{"compound": "Ba2Cu4Zn5(100)", "space_group": "C2/m", "system": "10.2 Å film", "method": "optPBE-vdW", "remark": "doubtful: it includes the strain energy of another functional's geometry", "surface energy [J/m²]": 0.94}
{"compound": "AuGaS2", "space_group": "Cc", "method": "PET-MAD-S 1.6+D3(BJ) (machine-learned potential)", "remark": "without LO-TO splitting", "highest zone-center phonon [cm⁻¹]": 402}
{"compound": "ZrTa2NbN4", "space_group": "P4mm", "method": "TM", "density of states within about 0.2 eV of the Fermi level [states/eV per atom]": 0.416}
{"compound": "PtPdTe2Se2(010)", "space_group": "P21/c", "system": "6.5 Å film", "method": "sX-LDA", "calculated band gap [eV]": 0.19}
{"compound": "Cu3SbTe4", "space_group": "I-42m", "method": "r2SCAN+SOC", "density of states within about 0.4 eV of the Fermi level [states/eV per atom]": 0.337}
{"compound": "SiO2 (silicon dioxide)", "space_group": "P21/c", "method": "AM05", "calculated band gap [eV]": 5.99, "observed": "SiO2 (phase not stated): band gap 9.0 eV (300 K)"}
{"compound": "RuIr3Si2", "space_group": "Pmc21", "method": "HISS", "density of states within about 0.4 eV of the Fermi level [states/eV per atom]": 0.284}
{"compound": "TiAl2", "space_group": "P63/mmc", "system": "(10-10) surface, 4.4 Å film", "method": "HSE06 hybrid DFT", "remark": "doubtful: it includes the strain energy of another functional's geometry", "surface energy [J/m²]": 1.64}
{"compound": "ZrPt8", "space_group": "I4/mmm", "system": "(110) surface, 11.9 Å film", "method": "r2SCAN meta-GGA", "surface energy [J/m²]": 1.88}
{"compound": "ZnTe (zinc telluride)", "space_group": "F-43m", "system": "vanadium replacing zinc, 12.5% V", "method": "HSE06 hybrid DFT", "remark": "doubtful", "calculated widest gap near the Fermi level [eV]": 0.754, "calculated gap between filled and empty levels [eV]": 0.754, "observed": "undoped ZnTe (cubic, F-43m): band gap 2.26 eV (300 K)"}
{"compound": "ordered LiBr0.5I0.5(010)", "space_group": "Cm", "system": "6.5 Å film", "method": "HSE06 hybrid DFT", "calculated smallest direct gap [eV]": 5.485}
{"compound": "Nb3Rh7", "space_group": "C2/m", "system": "(100) surface, 13.7 Å film", "method": "r2SCAN meta-GGA", "work function [eV]": 4.00}
{"compound": "Mg6Cd9Bi2Se13", "space_group": "Cm", "system": "middle pair", "method": "PBEsol+D3(BJ)", "remark": "doubtful: it includes the strain energy of another functional's geometry", "interaction energy of the pair (negative for attraction) [eV]": -0.176}
{"compound": "ordered Zr0.5Ti0.5Si2(010)", "space_group": "P-1", "system": "10.0 Å film", "method": "OFR2", "remark": "doubtful: it includes the strain energy of another functional's geometry", "surface energy [J/m²]": 1.73}
{"compound": "W3Al", "space_group": "Pm-3n", "system": "indium replacing aluminum (InAl), 1 in 8", "method": "BEEF-vdW", "remark": "doubtful: it includes the strain energy of another functional's geometry", "substitution energy [eV]": 2.11}
{"compound": "Ru3Ir(10-10)", "space_group": "P63/mmc", "system": "9.3 Å film", "method": "PET-OMat-S (machine-learned potential)", "surface energy [J/m²]": 2.86}
{"compound": "PdAuIn4", "space_group": "P4/mmm", "system": "neutral gold-on-palladium antisite (AuPd), 24-atom cell", "method": "DFT (PBEsol)", "density of states within about 0.4 eV of the Fermi level [states/eV per atom]": 0.354}
{"compound": "SrCaSi", "space_group": "F-43m", "system": "neutral calcium-on-strontium antisite (CaSr), 24-atom cell", "method": "r2SCAN meta-GGA", "mean outward shift of the defect site's first shell of neighbours [Å]": -0.051, "largest shift of a host atom [Å]": 0.051}
{"compound": "GdIn", "space_group": "R-3m", "method": "r2SCAN meta-GGA", "volume [Å³ per atom]": 27.2, "observed": "GdIn (P4/mmm): volume 26.70 Å³/atom (diffraction)"}
{"compound": "YNiCuZn", "space_group": "R3m", "method": "r2SCAN meta-GGA", "density of states within about 0.4 eV of the Fermi level [states/eV per atom]": 0.542}
{"compound": "K3NbO2S2", "space_group": "Fmm2", "method": "rMS-RPBEl", "remark": "doubtful", "electron effective mass [electron masses]": 1.70}
{"compound": "CaMgP2Se6", "space_group": "R3", "method": "rVV10", "volume [Å³ per atom]": 25.8}
{"compound": "MgHg2SSe2", "space_group": "Cmc21", "system": "indium replacing mercury (InHg), 1 in 12", "method": "r2SCAN+D3(BJ)", "calculated widest gap near the Fermi level [eV]": 0.829, "calculated gap between filled and empty levels [eV]": 0.000}
{"compound": "orthorhombic copper metagermanate", "system": "platinum replacing germanium (PtGe), 1 in 8", "method": "HSE06+D3(BJ)", "remark": "not the ground state; doubtful: it includes the strain energy of another functional's geometry", "substitution energy [eV]": 7.52}